Crystal	Space group	Case	Theory	Remark	Result	measured
CrYKO3	Imm2	-	PBEsol	not the ground state	ΔEf -2.16 eV atom⁻¹	-
hcp tin	P6_3/mmc	at 4.5 GPa	PBE	-	volume change -7.632 %	-
edgarbaileyite (Hg6Si2O7)	-	-1.6% uniaxial strain along [100]	LDA	-	me* 0.68 m_e	-
Re2N3F3	C2	+0.75% uniaxial strain along [001]	rev-vdW-DF2	doubtful	electronic DOS in a window of about ±0.2 eV centered on the Fermi energy 0.125 states/eV per atom	-
SnPb2S2Se	I4mm	-	PBEsol	-	a 4.192 Å; lattice constant c 17.75 Å; mass per unit volume 7.203 g/cm^3; mean nearest-neighbor separation 2.891 Å; minimum distance from Se to its nearest neighbors 2.964 Å; maximum first-shell Se–neighbour separation r_max 3.055 Å	-
K2PtBr4 (potassium tetrabromoplatinate(II))	P4/mmm	+1.6% biaxial strain in the (001) plane	B3LYP	-	calculated band gap 3.11 eV	-
CoRuGeSi	P4mm	-1% biaxial strain in the (110) plane	PBEsol	-	a 3.114 Å; lattice constant c 5.182 Å; mass per unit volume 8.619 g/cm^3; mean nearest-neighbor separation 2.349 Å; minimum distance from Co to its nearest neighbors 2.314 Å; maximum first-shell Co–neighbour separation r_max 2.348 Å	-
Bi3SbTe6	R3m	-2.4% biaxial strain in the (0001) plane	GFN1-xTB (tight binding)	-	strain energy per atom 6.540 meV per atom; average in-plane normal stress (+ tensile, − compressive) -1.469 GPa	-
RhMn	Pm-3m	+2% biaxial strain in the (001) plane, other dimensions held	PBEsol	-	electronic DOS in a window of about ±0.2 eV centered on the Fermi energy 0.831 states/eV per atom; spin polarization P close to the Fermi level 79.13 %; max. atomic spin moment ms 3.453 μ_B; strain energy per atom 13.82 meV per atom; average in-plane normal stress (+ tensile, − compressive) 8.070 GPa	unstrained RhMn (tetragonal CuAu (L1_0) type, P4/mmm): ordered moment = 2.3 μB (for Mn, 77 K, neutron diffraction)
AlBNP	P-6m2	+3% uniaxial strain along [11-20], other dimensions held	RPBE+D3	-	strain energy per atom 16.28 meV per atom; uniaxial stress σ (positive in tension) 11.85 GPa	-
Sn2Ni3Sb2	Cm	-	PBEsol	-	a 12.12 Å; unit-cell parameter b 4.032 Å; lattice constant c 5.247 Å; mass per unit volume 8.769 g/cm^3; mean nearest-neighbor separation 2.570 Å; conventional-cell β 104.0 deg	-
vacancy-ordered double perovskite cesium tin(IV) iodide	-	-	PBE	-	compression modulus 7 GPa	-
TiAl (titanium aluminide)	P-6m2	-	r2SCAN	-	lowest q = 0 optical phonon frequency ν_opt (minus sign if imaginary) 187.7 1/cm	-
SnNiCuAu	Pmm2	-	PET-OMat-S (machine-learned potential)	-	G_Hill 27.00 GPa; Young's modulus (Voigt–Reuss–Hill average) 75.22 GPa; VRH Poisson's ratio 0.393; longitudinal wave speed cL in a polycrystal 3.631 km s⁻¹; transverse acoustic velocity vT in polycrystalline form 1.525 km s⁻¹; Debye temperature derived from elastic moduli 205.2 K	-
VTiNb2Si4	Pmm2	-	PBEsol	-	maximum first-shell V–neighbour separation r_max 2.848 Å	-
rutile nickel fluoride	P4_2/mnm	-	PBE	doubtful: it relaxed to a cell whose proportions differ from the given one's by over 8%	max. atomic spin moment ms 1.655 μ_B	ordered moment = 1.99 μB (for Ni, at a low temperature)
SiPS3	-	2D slab	SCAN	-	ionization potential 5.67 eV	-
Ti2ZrO6	C2	-	PBEsol	-	mean nearest-neighbor separation 1.824 Å; a 10.34 Å; average Zr-site bond length (4 nearest neighbors) 1.955 Å	-
ZnH2O2	-	2D slab	MS2	-	ionization potential 3.93 eV	-
InAgK2Cl6	Fm-3m	-	r2SCAN	-	VRH Poisson's ratio 0.353; longitudinal wave speed cL in a polycrystal 3.846 km s⁻¹; transverse acoustic velocity vT in polycrystalline form 1.833 km s⁻¹; Debye temperature derived from elastic moduli 202.5 K	-
NbTaC2	Imm2	on the lattice of TaMoC2	PBE	-	calculated band gap 0.00 eV	-
Fe (iron)	Fm-3m	-	r2SCAN	doubtful	electronic DOS in a window of about ±0.2 eV centered on the Fermi energy 1.593 states/eV per atom; mean Fermi velocity ⟨vF⟩ 3.789 10⁵ m/s	-
ZnSiO3 (zinc metasilicate)	Ibam	-	PBEsol	-	mass per unit volume 3.339 g/cm^3; mean nearest-neighbor separation 1.691 Å; a 9.376 Å; unit-cell parameter b 10.92 Å; lattice constant c 5.496 Å; shortest Zn nearest-neighbor distance 1.939 Å	ZnSiO3 (amorphous): density = 3.86 g/cm³ (glass)
AgNa5F6	P2/m	+0.8% uniaxial strain along [100]	PBE+D3	doubtful	reciprocal of the direction-averaged inverse hole effective mass 9.181 m_e	-
wurtzite GaP	P63mc	-0.5% uniaxial strain along [11-20]	HSE06@PBE	-	calculated band gap 2.14 eV	GaP (wurtzite, P63mc): band gap = 2.13 eV (nanostructure, 4 K)
Co6PtNi	P-6m2	+1.6% uniaxial strain along [0001], other dimensions held	PBEsol	doubtful	strain energy per atom 3.716 meV per atom	-
Zn3As2 (zinc arsenide)	P4_2/nmc	-	PET-OMat-S (machine-learned potential)	-	volume per atom 21.1 Å3/atom	volume = 20.33 Å³/atom (diffraction)
ZnN4H8Br2	C2/m	+2% biaxial strain in the (001) plane	PBEsol	-	me* 0.57 m_e	-
HfZr2TiO8	C222	-2% biaxial strain in the (001) plane	PBE	-	calculated band gap 2.94 eV	-
AgNa3O	Pm-3m	-1.6% biaxial strain in the (001) plane	LDA	-	lowest q = 0 optical phonon frequency ν_opt (minus sign if imaginary) 91.12 1/cm	-
CdPbSe2	P3m1	-	PET-MAD-S 1.6 (machine-learned potential)	without LO-TO splitting	highest phonon wavenumber at q = 0 (without LO–TO splitting) 173 1/cm	-
WCu	R-3m	on the lattice of TiCu	LDA	-	electronic DOS in a window of about ±0.2 eV centered on the Fermi energy 0.565 states/eV per atom; mean Fermi velocity ⟨vF⟩ 6.248 10⁵ m/s	-